Formula & Space group & Case & Method & Remark & Result & measured \\
\hline
Sr2TiGeO6 & Fm-3m & - & DFT-r2SCAN & - & energy of formation -2.98 eV/atom & - \\
AuBiH$_4$ & #65 & - & PBE+D3(BJ) & - & longest distance from Bi to its first shell of neighbours 2.173 Å & - \\
2H-tungsten(IV) selenide & #194 & - & DFT (LDA) & - & calculated band gap 0.82 eV & band gap = 1.2 eV (indirect) \\
divanadium trioxide & #62 & - & DFT-PBE & doubtful & largest spin moment on one atom 1.665 μB & V2O3 (monoclinic): ordered moment = 1.2 μB (for V, low-temperature phase) \\
anti-Ruddlesden-Popper Ba4Sb2O & I4/mmm & - & MACE-MPA-0+D3(BJ) (machine-learned potential) & - & lowest optical phonon at the zone centre (negative if imaginary) -53.78 cm⁻¹ & - \\
face-centered cubic copper & - & - & DFT-PBE & - & elastic constant C44 81.03 GPa; Poisson's ratio (Hill average) 0.333; longitudinal speed of sound in a polycrystal 4.854 km/s; transverse speed of sound in a polycrystal 2.429 km/s; elastic Debye temperature 355.2 K & C44 = 75 GPa (from elastic measurements), Poisson's ratio = 0.33 (polycrystal, cast), longitudinal speed of sound = 4759 m/s (fcc, bulk waves), transverse speed of sound = 2270 m/s, or 2.27 km/s (298 K, rolled), Debye temperature = 343 K (low-temperature value) \\
NaNO2 & Imm2 & -0.8% uniaxial strain along [010] & DFT-PBEsol & without LO-TO splitting & top optical phonon 1337 cm-1 & unstrained NaNO2 (Imm2): highest zone-centre phonon = 1327 cm⁻¹ (powder, Raman) \\
AgGaSeS & #24 & (001) biaxial strain, ε = -1% & DFT-PBEsol & - & calculated smallest direct gap 0.564 eV & AgGaSeS (alloy, I-42d): band gap = 2.33 eV (nanostructure, UV-vis absorption edge extrapolation) \\
HfSi$_2$N$_4$ & #6 & under 10 GPa pressure & DFT-PBEsol & doubtful & mean electron mass 0.82 m_e & - \\
Mg2GeHfO6 & R3 & - & DFT-PBE & - & calculated band gap 4.15 eV & - \\
hafnium germanate & #65 & - & PBE+U & - & lowest optical phonon at the zone centre (negative if imaginary) 135.4 cm⁻¹ & - \\
HfSnO4 & Cmmm & +2% biaxial strain in the (001) plane & DFT (LDA) & - & volume 12.4 Å³/atom & - \\
MoPtSi & I4mm & - & DFT (LDA) & doubtful: it includes the strain energy of another functional's geometry & energy of formation -0.28 eV/atom & - \\
Ti4MoN5 & R-3m & - & PET-OMAD-S (machine-learned potential) & - & shear modulus (Hill average) 136.8 GPa; Young's modulus (Hill average) 353.6 GPa; elastic constant C11 460.5 GPa; elastic constant C12 160.4 GPa; elastic constant C13 227.3 GPa; elastic constant C33 400.6 GPa & - \\
ordered PtNiGe$_{0.5}$Si$_{1.5}$ & #6 & - & PET-OMat-S (machine-learned potential) & - & lowest optical phonon at the zone centre (negative if imaginary) 81.66 cm⁻¹ & - \\
MgCr2Se4 & Fd-3m & at 5 GPa & DFT-HSE06 & - & largest spin moment on one atom 3.191 μB & - \\
Ge2SbGaTe5 & P3m1 & +1.5% biaxial strain in the (0001) plane & rev-vdW-DF2 & - & strain normal to the (0001) plane -1.772 % & - \\
NbMoCN & #5 & (001) biaxial strain, ε = -3% & rSCAN & - & density of states within about 0.2 eV of the Fermi level 0.152 states/eV per atom; energy relative to the unstrained cell 46.31 meV/atom; mean in-plane stress, positive in tension -24.15 GPa & - \\
PdV$_2$O$_6$ & #146 & - & PBE+U & - & lattice constant a 10.04 Å; lattice constant c 11.86 Å & - \\
ordered Hf$_{0.5}$Zr$_{0.25}$Ti$_{0.25}$Si & #6 & (100) biaxial strain, ε = +0.75% & DFT-PBEsol & - & lattice constant a 5.155 Å; lattice constant b 3.756 Å; lattice constant c 6.826 Å; density 7.644 g/cm³; mean distance to the nearest neighbour 2.555 Å; shortest distance from Hf to its first shell of neighbours 2.650 Å & - \\
AuCu3-type YIn$_3$ & #221 & - & DFT-r2SCAN & doubtful & density of states within about 0.2 eV of the Fermi level 0.453 states/eV per atom; mean Fermi velocity 6.801 10⁵ m/s & - \\
rock-salt magnesium monosulfide & #225 & - & GW (G₀W₀@PBE) & - & calculated smallest direct gap 5.055 eV & - \\
ordered Rb$_{0.5}$K$_{0.5}$AsF$_6$ & #2 & (001) biaxial strain, ε = -1.6% & vdW-DF-cx & - & calculated band gap 5.25 eV & - \\
SrCuSb & #194 & (0001) biaxial strain, ε = +2% & DFT-PBEsol & - & density of states within about 0.2 eV of the Fermi level 0.044 states/eV per atom; energy relative to the unstrained cell 8.113 meV/atom & - \\
Li$_2$AgHF$_2$ & #164 & (0001) biaxial strain, ε = -2.25% & PBE+D3(BJ) & - & volume 9.7 Å³/atom & - \\
chalcopyrite CGSe & #122 & (001) biaxial strain, ε = +2.4% & DFT-r2SCAN & - & strain normal to the (001) plane -2.850 % & - \\
La$_5$YO$_9$ & #8 & ε$_{biax}$ = -3.6% in the (010) plane, all other strains zero & DFT-r2SCAN & - & calculated smallest direct gap 4.410 eV & - \\
LaYAl2O6 & R32 & -2% uniaxial strain along [0001] & MACE-MPA-0 (machine-learned potential) & - & energy relative to the unstrained cell 4.688 meV/atom; uniaxial stress, positive in tension -7.040 GPa & - \\
TiIn & P4/mmm & - & DFT-r2SCAN & - & density of states within about 0.2 eV of the Fermi level 0.710 states/eV per atom; mean Fermi velocity 4.022 10⁵ m/s; shear modulus (Hill average) 62.19 GPa; Young's modulus (Hill average) 156.1 GPa; elastic constant C11 188.0 GPa; elastic constant C12 59.90 GPa & - \\
cubic perovskite KPbBr3 & Pm-3m & - & DFT-r2SCAN & - & volume 41.2 Å³/atom & - \\
FePtPd2 & Fm-3m & - & MACE-MPA-0 (machine-learned potential) & - & energy of formation -0.01 eV/atom & - \\
clausthalite (lead monoselenide) & - & - & DFT-HSE06 & - & calculated band gap 0.66 eV & band gap = 0.18 eV (rocksalt, 82 K, optical absorption) \\